ErNiSb (F-43m): theory against experiment

### Volume
| source | value | notes |
|---|---|---|
| GGA-PBE | 21.47 Å³/atom | calculated |
| PET-OMat-S (machine-learned potential) | 20.92 Å³/atom | calculated |
| lab | 20.55 Å³/atom | diffraction |

### Lattice constant a
| source | value | notes |
|---|---|---|
| GGA-PBE | 6.363 Å | calculated |
| lab | 6.271 Å | diffraction |